First-principles data

Ge<sub>2</sub>SbScTe<sub>5</sub> (P3m1, trigonal) by LDA (remark: doubtful: it includes the strain energy of another functional's geometry) => formation energy -0.39 eV/atom
Co<sub>3</sub>Au<sub>3</sub>Sn<sub>2</sub> (R3m, rhombohedral) by LDA => lattice constant a 4.095 Å, lattice constant c 26.86 Å, density 12.84 g/cm³, mean distance to the nearest neighbour 2.547 Å, shortest distance from Sn to its first shell of neighbours 2.568 Å, longest distance from Sn to its first shell of neighbours 3.023 Å
WVO<sub>4</sub> (P-42<sub>1</sub>m, tetragonal) by PBE => volume 10.6 Å³/atom
TiGeO<sub>4</sub> (F-43m, cubic) by PBE => formation energy -2.31 eV/atom
RhCo (P-6m2, hexagonal) by PBE (remark: without LO-TO splitting) => highest zone-center phonon 260 cm-1
Sc3AlN4 (Pmmm) by PBEsol (remark: without LO-TO splitting) => highest zone-center phonon 681 cm-1
SiSCl<sub>2</sub> (C2/m, monoclinic) by rVV10 => volume 22.9 Å³/atom
HfTiSiGe (Pmmm, orthorhombic) by PBEsol => density of states within about 0.2 eV of the Fermi level 0.527 states/eV per atom
ThIrGa (P-62m, hexagonal) by MACE-MPA-0 (machine-learned potential) => volume 20.6 Å³/atom
K<sub>3</sub>Na<sub>3</sub>NiO<sub>4</sub> (P6<sub>3</sub>mc, hexagonal) by PBE+U => lattice constant a 8.405 Å, lattice constant c 6.043 Å
ordered W<sub>0.75</sub>Mo<sub>0.25</sub>O<sub>3</sub> (P4/mmm, tetragonal) by PBEsol => formation energy -2.13 eV/atom
LiSbHf<sub>2</sub>O<sub>6</sub> (I-42m, tetragonal), at 8 GPa by HSE06@PBE => theoretical smallest direct gap 2.705 eV
NaLaZr<sub>2</sub>O<sub>6</sub> (Pmma, orthorhombic), Pmma order with 67% unlike pairs by SevenNet-0+D3(BJ) (machine-learned potential) => formation energy -3.23 eV/atom
HfV<sub>2</sub>W<sub>3</sub> (Cmmm, orthorhombic) by PBEsol => volume 15.5 Å³/atom
TiRuO<sub>3</sub> (R3c, rhombohedral), at 2.5 GPa by PW91 => hole mass (harmonic mean over directions) 0.866 m_e
R8 Si by PBEsol (remark: doubtful) => elastic Debye temperature 608.9 K [experiment: Si (Fd-3m): Debye temperature 625 K (approximate value)]
WPt<sub>3</sub> (I4/mmm, tetragonal), -2.25% biaxial strain in the (001) plane, other dimensions held by r²SCAN => lowest optical phonon at the zone centre (negative if imaginary) 122.1 cm⁻¹
SrAl<sub>2</sub>PbO<sub>6</sub> (P4/mmm, tetragonal) by PBE (remark: doubtful: it includes the strain energy of another functional's geometry) => formation energy -2.19 eV/atom
rocksalt SrTe, -1% uniaxial strain along [111] by CHGNet 0.3.0 (machine-learned potential) => volume 37.5 Å³/atom
TlI, nanosheet, +1% biaxial strain in its plane by WC => hole mass (harmonic mean over directions) 0.363 m_e
Ga<sub>3</sub>PSb<sub>2</sub> (Imm2, orthorhombic), on the lattice of Ga3AsSb2 by PBE (remark: without LO-TO splitting) => highest zone-center phonon 312 cm-1
Na<sub>3</sub>Cr<sub>6</sub>O<sub>13</sub> (C2/m, monoclinic) by PBE+U => volume 11.6 Å³/atom
YSc<sub>2</sub>Al<sub>2</sub>N<sub>5</sub> (R3m, rhombohedral), at 6 GPa by CHGNet 0.3.0 (machine-learned potential) => volume 10.6 Å³/atom
NiRhCo2 (P3m1), on the lattice of RuRhCo2 by PBEsol => mean distance to the nearest neighbour 2.488 Å, mean distance from the Ni site to its 12 nearest neighbours 2.583 Å
β-FeB (Pnma), spins alternating (010) planes by LDA => volume 7.5 Å³/atom [experiment: FeB (Pnma): volume 8.23 Å³/atom (300 K, diffraction)]
ordered Cd<sub>0.5</sub>Mg<sub>0.5</sub>F<sub>2</sub> (Cmmm, orthorhombic) by GW (G₀W₀@PBE) => theoretical band gap 7.60 eV
Pt8GeSi7 (Pm), +2.4% biaxial strain in the (001) plane by LDA => theoretical band gap 0.00 eV
luzonite-type In3GaAs4 (P-43m), +3% biaxial strain in the (001) plane, other dimensions held by PBE+D3 => theoretical band gap 0.00 eV [experiment: unstrained In3GaAs4 (alloy, F-43m): band gap 0.57 eV (13 K, photoluminescence)]
ordered Ga<sub>0.6</sub>Al<sub>0.4</sub>P (I-4m2, tetragonal) by LDA => theoretical band gap 1.42 eV
Ca6AgIn (P-6m2) by PBE+U => density of states within about 0.2 eV of the Fermi level 1.242 states/eV per atom
ordered Hf<sub>0.5</sub>Zr<sub>0.5</sub>O<sub>2</sub> (Pmmn, orthorhombic), -1.6% biaxial strain in the (001) plane by MACE-MPA-0 (machine-learned potential) => volume 11.2 Å³/atom
Ca<sub>2</sub>TiRuO<sub>6</sub> (P4/mmm, tetragonal) by PBEsol => density of states within about 0.2 eV of the Fermi level 0.315 states/eV per atom